Simulation summary

With r2SCAN, we obtain for the (01-18) surface of Sc5O2 in R-3m (remark: on (01−18), next to Sc) a barrier to splitting gaseous CH4 in r2SCAN of 0.264 eV, a barrier to splitting adsorbed CH4 in r2SCAN of 0.63 eV, a transition-state energy for splitting CH4 in r2SCAN of 0.26 eV and an energy of CH4's fragments side by side in r2SCAN of -1.35 eV.

Calculations on Y2SnI2 in R-3m (scheme: MBD-FI, parts: layers) with HSE06+TS (on r2SCAN+rVV10's structures) yield an exfoliation energy in HSE06+TS of 19.8 meV/Å².

With r2SCAN, we obtain for ScIr5 in #65 a bulk modulus of 292 GPa.

Calculations on Mg3V2O8 in Cmce with r2SCAN+rVV10, quasi-harmonic to first order yield a mean linear thermal expansion at 300 K by r2SCAN of 8.1 10⁻⁶/K, a mean linear thermal expansion from 300 to 1000 K by r2SCAN of 9.8 10⁻⁶/K, a mean Grüneisen parameter at 300 K by r2SCAN of 1.07 and a thermal pressure coefficient at 300 K by r2SCAN of 2.89 MPa/K.

Calculations on Cs2HgF4 in #139 with r2SCAN+rVV10 yield an energy of formation of -2.46 eV per atom.

Calculations on SrY7Mo8F48 in #2 with r2SCAN+U yield a volume of 18.2 Å³ per atom.

With r2SCAN, we obtain for CaIn5O8 in #212 a bulk modulus of 145 GPa.

With HSE06, we obtain for scheelite-type SrZnF4 a calculated least direct gap of 7.50 eV, a calculated band gap with spin-orbit coupling of 7.50 eV, a density of 4.31 g/cm³ and an energy above competing phases of 4 meV/atom.

Calculations on BaPdGe3 in #107 with r2SCAN yield an energy of formation of -0.59 eV per atom.

Calculations on Ca7MnSn4Se16 in #12 with HSEsol yield a density of 4.51 g/cm³ and an energy above competing phases of 44 meV/atom.

With PBEsol, we obtain for NaSrFeF6 in #19 (remark: the magnetic order is undecided) a net moment of 0.28 μB per atom.

Calculations on interstitial H in FeSi-type RuSi in P213 with the study of a defect (r2SCAN, against HSE06's band edges) yield a defect's formation energy in mid-gap, under the growth that favours it of 1.48 eV.

Calculations on the (001) surface of Ba2SrPd in Immm with RPA, on RPBE's structures yield an adsorption energy of OH in the RPA of -1.94 eV, an adsorption energy of O in the RPA of -2.57 eV and an adsorption energy of O less that of OH in the RPA of -0.63 eV.

With HSE06, we obtain for BiGaO3 in R3c an energy of formation of -1.48 eV per atom.

With r2SCAN, we obtain for the (312) TaNb6Au surface in #200 a work function of 3.89 eV.

Calculations on Mn4Ta2O9 in #165 with r2SCAN+U yield a volume of 11.7 Å³ per atom.

Calculations on La2Si3O9 in #176 with r2SCAN0 yield a net moment of 0.00 μB per atom.

Calculations on Mg4ZnO5 in #12 with HSE06 (remark: or more) yield a least vertical distance from the electrons' band to the next, near its edge, in HSE06 of 3 eV.

Calculations on sulvanite-type Cu3VTe4 in #215 with r2SCAN+rVV10 yield an energy of formation of -0.28 eV per atom.

With r2SCAN+rVV10, we obtain for Pt3Se4 in #166 an energy of formation of -0.39 eV per atom.

With r2SCAN, we obtain for PbIr2O6 in #162 a density of 9.38 g/cm³, an energy above competing phases of 73 meV/atom, a cohesive energy of 4.71 eV/atom and a states at Fermi level of 0.35 per eV per atom.

In the lab, GaAl3N4 (alloy, P63mc) shows a band gap of 5.2 eV (film, doped, 295 K, photoluminescence). With HSE06, we obtain for GaAl3N4 in #6 a calculated least direct gap of 4.95 eV, a density of 4.04 g/cm³ and an energy above competing phases of 4 meV/atom.

Calculations on Nb12InAl3 in #47 with r2SCAN yield a volume of 17.7 Å³ per atom.

Calculations on NdPd3Si2 in C2/m with r2SCAN yield a shear modulus of 56 GPa and a Young's modulus of 149 GPa.